Q: What does MACE-MPA-0 (machine-learned potential) give for IrCuAl4 (space group I422) (remark: without LO-TO splitting)?
A: The maximum zone-center phonon frequency (no LO-TO splitting) is 345 cm^-1.

Q: What does SevenNet-l3i5 (machine-learned potential) give for HfCoNiSi2 (space group I-4m2, #119) (remark: without LO-TO splitting)?
A: The maximum zone-center phonon frequency (no LO-TO splitting) is 491 cm^-1.

Q: What does PET-OMat-S (machine-learned potential) give for Ge3C (space group R3m) (remark: without LO-TO splitting)?
A: The maximum zone-center phonon frequency (no LO-TO splitting) is 595 cm^-1.

Task: estimate the PET-MAD-S 1.6 (machine-learned potential) result for GaAlNP (space group P3m1) (remark: without LO-TO splitting).
Answer: maximum zone-center phonon frequency (no LO-TO splitting) 701 cm^-1

Task: estimate the PET-MAD-S 1.6+D3(BJ) (machine-learned potential) result for W2Se3Te (space group P21/m, #11) (remark: without LO-TO splitting).
Answer: maximum zone-center phonon frequency (no LO-TO splitting) 296 cm^-1

Task: estimate the SevenNet-0+D3(BJ) (machine-learned potential) result for Sn3S2Se4 (space group Cm) (remark: without LO-TO splitting).
Answer: maximum zone-center phonon frequency (no LO-TO splitting) 261 cm^-1

Q: What does MEAM (force field) give for iron palladium (space group P-6m2, #187) (remark: without LO-TO splitting)?
A: The maximum zone-center phonon frequency (no LO-TO splitting) is 176 cm^-1.

Q: What does MACE-MPA-0+D3(BJ) (machine-learned potential) give for Rb2LiFeF6 (space group P-3m1, #164) (remark: without LO-TO splitting)?
A: The maximum zone-center phonon frequency (no LO-TO splitting) is 563 cm^-1.

Task: estimate the PET-OMAD-S+D3(BJ) (machine-learned potential) result for BiSb3Se4Te2 (space group Pm, #6) (remark: without LO-TO splitting).
Answer: maximum zone-center phonon frequency (no LO-TO splitting) 183 cm^-1

Task: estimate the PET-OMat-S (machine-learned potential) result for TiNbSi2 (space group Immm, #71) (remark: without LO-TO splitting).
Answer: maximum zone-center phonon frequency (no LO-TO splitting) 387 cm^-1

Task: estimate the PBE result for VW2Ge2Si4 (space group Fmmm, #69) (remark: without LO-TO splitting).
Answer: maximum zone-center phonon frequency (no LO-TO splitting) 401 cm^-1

Q: What does PET-OMAD-S (machine-learned potential) give for Si3C2Ge (space group Imm2) (remark: without LO-TO splitting)?
A: The maximum zone-center phonon frequency (no LO-TO splitting) is 751 cm^-1.

Q: What does PBEsol give for Sr3Fe2O5 (space group Immm, #71) (remark: without LO-TO splitting)?
A: The maximum zone-center phonon frequency (no LO-TO splitting) is 582 cm^-1.

Q: What does PBEsol give for LiAg2Br3 (space group Cmmm, #65) (remark: without LO-TO splitting)?
A: The maximum zone-center phonon frequency (no LO-TO splitting) is 199 cm^-1.

Q: What does PET-OMAD-S (machine-learned potential) give for In2PSb (space group R3m) (remark: without LO-TO splitting)?
A: The maximum zone-center phonon frequency (no LO-TO splitting) is 292 cm^-1.

Q: What does PET-OMat-S (machine-learned potential) give for FeCoNi (space group I4mm, #107) (remark: without LO-TO splitting)?
A: The maximum zone-center phonon frequency (no LO-TO splitting) is 259 cm^-1.

Q: What does PBE give for IrNi2Cu (space group Pmmm, #47) (remark: without LO-TO splitting)?
A: The maximum zone-center phonon frequency (no LO-TO splitting) is 245 cm^-1.

Q: What does PET-MAD-S 1.6 (machine-learned potential) give for In2CS (space group P3m1, #156) (remark: without LO-TO splitting)?
A: The maximum zone-center phonon frequency (no LO-TO splitting) is 550 cm^-1.

Q: What does PET-MAD-S 1.6 (machine-learned potential) give for NbW3 (space group Cmmm, #65) (remark: without LO-TO splitting)?
A: The maximum zone-center phonon frequency (no LO-TO splitting) is 201 cm^-1.

Task: estimate the SevenNet-0+D3(BJ) (machine-learned potential) result for Mg2CdZnS4 (space group P3m1, #156) (remark: without LO-TO splitting).
Answer: maximum zone-center phonon frequency (no LO-TO splitting) 360 cm^-1

Task: estimate the PBEsol result for Sc3InAlN5 (space group I4mm, #107) (remark: without LO-TO splitting).
Answer: maximum zone-center phonon frequency (no LO-TO splitting) 764 cm^-1

Q: What does PBEsol give for perovskite magnesium metagermanate (space group Pnma, #62) (remark: without LO-TO splitting)?
A: The maximum zone-center phonon frequency (no LO-TO splitting) is 728 cm^-1.
Experiment gives MgGeO3 (R-3) a highest zone-centre phonon of 719 cm⁻¹ (powder, 293 K, Raman spectroscopy).

Q: What does PET-OMAD-S (machine-learned potential) give for In2Ga3P5 (space group Imm2, #44) (remark: without LO-TO splitting)?
A: The maximum zone-center phonon frequency (no LO-TO splitting) is 359 cm^-1.

Q: What does LDA give for ZrSnSe4 (space group P2/m, #10) (remark: without LO-TO splitting)?
A: The maximum zone-center phonon frequency (no LO-TO splitting) is 244 cm^-1.

Task: estimate the SevenNet-0 (machine-learned potential) result for MgZnF4 (space group Cmmm) (remark: without LO-TO splitting).
Answer: maximum zone-center phonon frequency (no LO-TO splitting) 484 cm^-1

Task: estimate the LDA result for CdHgSSe (space group P3m1, #156) (remark: without LO-TO splitting).
Answer: maximum zone-center phonon frequency (no LO-TO splitting) 264 cm^-1

Q: What does SevenNet-0 (machine-learned potential) give for BaSrZr2O6 (space group I-42m, #121) (remark: without LO-TO splitting)?
A: The maximum zone-center phonon frequency (no LO-TO splitting) is 768 cm^-1.

Q: What does PET-OMat-S (machine-learned potential) give for Fe3NiP2 (space group Pmn21) (remark: without LO-TO splitting)?
A: The maximum zone-center phonon frequency (no LO-TO splitting) is 452 cm^-1.

Task: estimate the PBEsol result for cadmium tin phosphide (space group R3m, #160) (remark: without LO-TO splitting).
Answer: maximum zone-center phonon frequency (no LO-TO splitting) 325 cm^-1

Q: What does PBE give for Mn3Zn2Al (space group P4/mmm, #123) (remark: without LO-TO splitting)?
A: The maximum zone-center phonon frequency (no LO-TO splitting) is 306 cm^-1.

Q: What does MACE-MPA-0 (machine-learned potential) give for ZrTiN2O (space group Cc, #9) (remark: without LO-TO splitting)?
A: The maximum zone-center phonon frequency (no LO-TO splitting) is 737 cm^-1.

Q: What does PET-OMat-S (machine-learned potential) give for PbCdSeTe (space group R3m) (remark: without LO-TO splitting)?
A: The maximum zone-center phonon frequency (no LO-TO splitting) is 126 cm^-1.